DFT results

Calculations on KSrN in P42/mmc with DFT (PBE) yield an average volume per atom of 27.4 Å^3/atom.
Calculations on rocksalt potassium fluoride (under an applied pressure of 8 GPa) with r2SCAN meta-GGA yield an average volume per atom of 16.1 Å^3/atom. As measured, KF (Fm-3m) at ambient pressure has a volume of 19.11 Å³/atom (diffraction).
With DFT (PBEsol), we obtain for MoW2 in Fmmm an average volume per atom of 15.6 Å^3/atom.
With LAK, we obtain for ScPb2NbO6 in Amm2 an average volume per atom of 14.5 Å^3/atom.
Calculations on SnSe2 in Ibam with PET-MAD-S 1.6+D3(BJ) (machine-learned potential) yield an average volume per atom of 32.4 Å^3/atom. Experimentally, SnSe2 (P-3m1) has a volume of 25.64 Å³/atom (diffraction).
Calculations on Cu2NiO4 in Imma (-0.5% (001) biaxial strain) with DFT (PBE) yield an average volume per atom of 10.1 Å^3/atom.
With rev-vdW-DF2, we obtain for VMoO5 in P4/n an average volume per atom of 13.4 Å^3/atom. When VMoO5 (P4/n) is measured, the volume is 13.30 Å³/atom (diffraction).
With DFT (PBE), we obtain for NbMnB2 in Amm2 (spins alternating (001) planes) an average volume per atom of 10.1 Å^3/atom.